First-principles data

When ordered PtSe0.5Te1.5 in Pm is calculated with PBEsol, the density is 10.19 g/cm³ and the mean distance to the nearest neighbour is 2.623 Å.

We ran mBJ on ScCuTi2O6 in I-42m and found that its mean electron mass is 1.95 electron masses.

When Pt in Fm-3m is calculated with rVV10, the volume is 16.3 Å³ per atom. In the lab, it shows a volume of 15.09 Å³/atom (diffraction).

We ran PET-OMat-S (machine-learned potential) on TiNaNBr in R3m and found that its elastic constant C44 is 22.87 GPa, its Poisson's ratio (Hill average) is 0.274, its longitudinal speed of sound in a polycrystal is 5.273 km/s, its transverse speed of sound in a polycrystal is 2.942 km/s and its elastic Debye temperature is 382.1 K.

When 2H-ZnS (ε_biax = -2% in the (0001) plane) is calculated with PBE, the static permittivity is 8.9. When unstrained ZnS (sphalerite, F-43m) is measured, the static permittivity is 7.9 (above 1 MHz).

We ran r2SCAN on zinc-blende CdSe in F-43m and found that its Poisson's ratio (Hill average) is 0.367, its longitudinal speed of sound in a polycrystal is 3.629 km/s, its transverse speed of sound in a polycrystal is 1.666 km/s and its elastic Debye temperature is 182.4 K. As measured, CdSe (P63mc) has a Poisson's ratio of 0.37, a longitudinal speed of sound of 3.86 km/s (single crystal, 300 K, piezoelectrically active mode), a transverse speed of sound of 1.59 km/s and a Debye temperature of 182 K.

We ran PBEsol on MoSeO4 in P2/m (at 5 GPa) and found that its lattice constant a is 4.563 Å, its lattice constant b is 3.221 Å, its lattice constant c is 4.567 Å, its density is 5.910 g/cm³, its mean distance to the nearest neighbour is 1.963 Å and its shortest distance from Se to its first shell of neighbours is 2.008 Å.

We ran PET-OMat-S (machine-learned potential) on Mg6S4TeSe in P3 (ε_biax = -2.4% in the (0001) plane) and found that its energy relative to the unstrained cell is 7.516 meV/atom and its mean in-plane stress, positive in tension is -2.037 GPa.

We ran LDA on Te2MoO9 in Cmmm and found that its mean electron mass is 0.37 electron masses.

When PtP2 in C2/c is calculated with r2SCAN (remark: doubtful: the gap is so narrow that the bands may be inverted), the hole mass (harmonic mean over directions) is 0.571 m_e.

We ran PET-MAD-S 1.6 (machine-learned potential) on WTi in Cmmm (uniaxially strained by -3% along [010]) and found that its lowest optical phonon at the zone centre (negative if imaginary) is 140.2 cm⁻¹.

We ran PBEsol on Zn2SSe in P-4m2 and found that its energy of formation is -0.73 eV per atom.

When CoNi in Imma is calculated with BLYP, the net moment is 1.13 μB per atom. In experiments on Co0.5Ni0.5 (alloy, fcc, Fm-3m), the saturation moment per atom is 1.173 μB (298 K).

When a two-dimensional crystal of MoSeTe (biaxial strain ε∥ = +3.6%) is calculated with PBEsol, the hole mass (harmonic mean over directions) is 0.581 m_e, the energy relative to the unstrained cell is 29.67 meV/atom and the mean in-plane stress, positive in tension is 3.887 N/m.

We ran r2SCAN on WVN2 in P-6m2 and found that its lattice constant a is 2.804 Å, its lattice constant c is 16.63 Å, its density is 11.56 g/cm³ and its mean distance to the nearest neighbour is 2.117 Å.

When FeOCl-type ZrNI is calculated with PBE+D3(BJ), the bulk modulus is 40 GPa.